DFT results

| Compound | Symmetry | Case | Functional | Remark | Result | experiment |
|---|---|---|---|---|---|---|
| tetragonal YB2C2 | I4/mcm | - | PBEsol | - | D(E) averaged from about 0.2 eV below to about 0.2 eV above EF 0.171 states/eV per atom; VRH shear modulus G 123.5 GPa; E_Hill 303.0 GPa; elastic stiffness c11 525.5 GPa; elastic stiffness c12 221.3 GPa; elastic stiffness c13 42.09 GPa | YB2C2 (P4/mbm): shear modulus 87 GPa (polycrystal), Young's modulus 207 GPa (polycrystal) |
| rhombohedral Hf3Al2B4 | R32 | +0.8% [1-100] uniaxial strain | r²SCAN+SOC | - | mean atomic volume 12.4 Å³/atom | - |
| rhombohedral SrBi2Al2O7 | R32 | - | PBEsol | without LO-TO splitting | maximum zone-center phonon frequency (no LO-TO splitting) 909 cm⁻¹ | - |
| tetragonal Sr2PtZnN | P4/mmm | - | r2SCAN | - | ρλ product along [001] 6.795 10⁻¹⁶ Ω m² | - |
| InAl3P2SbAs | Amm2 | at 6 GPa | PET-MAD-S 1.6 (machine-learned potential) | - | mean atomic volume 22.5 Å³/atom | - |
| B2GaAl2N5 | I-4m2 | - | PBEsol | doubtful | orientationally averaged effective hole mass (harmonic average) 0.705 m_0 | - |
| orthorhombic In4P3Sb | Amm2 | - | optPBE-vdW | - | mean atomic volume 29.2 Å³/atom | - |
| rhombohedral Sn3GeO8 | R-3 | - | LDA | - | frequency of the highest optical mode at Γ in the computed cell 675.9 cm⁻¹; ΔE_mix vs. Pa-3 SnO2 and Pa-3 GeO2 4.935 meV atom⁻¹ | - |
| tetragonal Sc8Zr2ZnHg | I4/mmm | +1% [110] uniaxial strain | r2SCAN | - | avg. transverse strain εT -0.282 % | - |
| cubic dimagnesium silicide (Mg2Si) | Fm-3m | - | HSE06 | - | lattice parameter along the a axis 6.329 Å; density 2.009 g/cm^3; mean NN distance 2.741 Å; shortest Si–neighbor distance in the first coordination shell 2.741 Å; d_max from Si to its first coordination shell 2.741 Å | a = 6.3 Å (C1), density 1.998 g/cm³ (antifluorite) |
| tetragonal CdSn3Se4 | P4/mmm | - | PET-OMat-S (machine-learned potential) | - | bulk modulus 49 GPa | - |
| Ba3SrAu2O4Br2 | Cm | - | PBEsol | - | orientationally averaged effective hole mass (harmonic average) 4.861 m_0; VRH shear modulus G 14.66 GPa; E_Hill 39.81 GPa; isotropic Poisson ratio (VRH) 0.357; speed of sound (longitudinal, polycrystalline) 3.285 km s⁻¹ | - |
| tetragonal PdPtGe | P4/nmm | - | PBEsol | - | D(E) averaged from about 0.2 eV below to about 0.2 eV above EF 0.154 states/eV per atom; directionally averaged bare plasma frequency 3.149 eV; ab-plane unscreened plasma frequency 3.397 eV; bare c-axis plasma frequency ωp,c 2.584 eV; bulk resistivity × MFP, directional mean 31.21 10⁻¹⁶ Ω m²; resistivity–mean free path product in the basal plane 25.36 10⁻¹⁶ Ω m² | - |
| tetragonal Ir3Ga2Al | P4/mmm | - | PBEsol | - | mean atomic volume 13.6 Å³/atom | - |
| Cs4ZnSb2 | R-3m | - | r2SCAN | - | minimum optical phonon frequency ω_min at the Γ point (imaginary modes negative) 20.58 cm⁻¹ | - |
| rhombohedral LiPbF3 | R3m | - | PBEsol | - | effective mass of electrons 0.43 m_0 | - |
| InAl2SbAs2 | Immm | - | r2SCAN | - | D(E) averaged from about 0.2 eV below to about 0.2 eV above EF 0.419 states/eV per atom | - |
| BaSrAsBr | R3m | - | vdW-DF2 | - | minimum optical phonon frequency ω_min at the Γ point (imaginary modes negative) 51.57 cm⁻¹ | - |
| tetragonal SnPbTi2O6 | I4mm | - | vdW-DF2 | - | bulk modulus 64 GPa | - |
| orthorhombic InAl3P2Bi2 | Cmm2 | - | PET-MAD-S 1.6 (machine-learned potential) | - | mean atomic volume 27.1 Å³/atom | - |
| GaCl | Cmcm | - | rVV10 | - | mean atomic volume 25.8 Å³/atom | - |
| orthorhombic Ir5Pt | Cmmm | - | SevenNet-0 (machine-learned potential) | - | VRH shear modulus G 65.02 GPa; E_Hill 182.2 GPa; isotropic Poisson ratio (VRH) 0.401; speed of sound (longitudinal, polycrystalline) 4.266 km s⁻¹; S-wave velocity of the polycrystalline material 1.734 km s⁻¹; elastic Debye temperature θD 238.1 K | - |
| Sr4Zn | I4/m | - | PBEsol | - | D(E) averaged from about 0.2 eV below to about 0.2 eV above EF 1.189 states/eV per atom; VRH shear modulus G 6.44 GPa; E_Hill 16.92 GPa; elastic stiffness c11 20.93 GPa; elastic stiffness c12 15.63 GPa; elastic stiffness c13 6.94 GPa | - |
| hexagonal ScAuO2 | P63/mmc | under biaxial strain of +1% in the (0001) plane, other dimensions fixed | LAK | - | effective mass of electrons 0.65 m_0 | - |
| tetragonal Mn4AlC | I422 | - | MS-B86bl | - | mean atomic volume 9.9 Å³/atom | - |
| monoclinic Ca4Sn2Se7S | Pm | - | HSE06 | - | density 4.514 g/cm^3; mean NN distance 2.726 Å; lattice parameter along the a axis 7.422 Å; lattice constant b 4.108 Å; unit-cell parameter c 11.86 Å; β (conventional cell) 90.17 deg | - |
| tetragonal HfCdZn4 | P4/mmm | - | WC | - | D(E) averaged from about 0.2 eV below to about 0.2 eV above EF 0.312 states/eV per atom | - |
| orthorhombic Be4ZrTi | Immm | under biaxial strain of +1% in the (001) plane, other dimensions fixed | PBEsol | - | computed energy gap 0.00 eV | - |
| triclinic CuBiW2O8 | P1 | - | r2SCAN | - | minimum optical phonon frequency ω_min at the Γ point (imaginary modes negative) 41.80 cm⁻¹ | - |
| A15 trichromium silicide | - | under biaxial strain of -3.6% in the (110) plane, other dimensions fixed | LDA | - | D(E) averaged from about 0.2 eV below to about 0.2 eV above EF 0.579 states/eV per atom; ΔE vs. the undeformed cell 66.46 meV atom⁻¹; avg. in-plane stress (+ = tension) -29.35 GPa | - |
| orthorhombic In2Al3As2Sb3 | Imm2 | - | PBEsol | without LO-TO splitting | maximum zone-center phonon frequency (no LO-TO splitting) 336 cm⁻¹ | - |
| orthorhombic SiGe2 | Pnnm | - | GAM | - | mean atomic volume 17.6 Å³/atom | - |